First-principles data

Compound; Symmetry; Case; measured; Functional; Remark; Highest zone-center phonon frequency [cm⁻¹]
Se2Si; Ibam; 2 GPa; Se2Si (bulk chain structure of edge-sharing tetrahedra, Ibam) at ambient pressure: highest zone-centre phonon 515 cm⁻¹ (Raman); DFT-LDA; "doubtful: it relaxed to a cell whose proportions differ from the given one's by over 8%; without LO-TO splitting"; 505
Bi2CaMg2; P-3m1; 2 GPa; -; DFT (PBEsol); without LO-TO splitting; 244
antiperovskite Mn4N; Pm-3m; at 12 GPa; -; r2SCAN meta-GGA; "doubtful; without LO-TO splitting"; 601
LaCuTe; P-6m2; on the lattice of LaPdTe; -; HSE12; without LO-TO splitting; 164
LiSb3O4Br2; Amm2; on the lattice of LiSb3O4Cl2; -; DFT (PBEsol); without LO-TO splitting; 557
O3Sr; Aea2; -; -; DFT (PBEsol); without LO-TO splitting; 911
CrNb10Re; I4/mmm; -; -; r2SCAN meta-GGA; without LO-TO splitting; 248
As2BeP2Sn2Zn; P1; -; -; PET-OMat-S (machine-learned potential); without LO-TO splitting; 537
Mg2STe; P3m1; under biaxial strain of +0.75% in the (0001) plane; -; DFT (PBEsol); without LO-TO splitting; 341
Hf2InTa; P4/mmm; -; -; DFT (PBEsol); without LO-TO splitting; 163
Ag2ZnSiSSe3; Cm; -; -; r2SCAN meta-GGA; without LO-TO splitting; 466
GeMoSi3W; Amm2; -; -; PET-MAD-S 1.6 (machine-learned potential); without LO-TO splitting; 412
Hg3Pt2Sr; P6/mmm; sheared by +1.12% between the [0001] and [11-20] axes; -; DFT (PBEsol); without LO-TO splitting; 174
AgRh; Pm-3m; -; -; MACE-MPA-0 (machine-learned potential); without LO-TO splitting; 176
Mg2Pb3S4Se; R3m; -; -; r2SCAN meta-GGA; without LO-TO splitting; 345
CdMg3Te4; P-43m; uniaxially strained by -1% along [111]; -; DFT (PBEsol); without LO-TO splitting; 269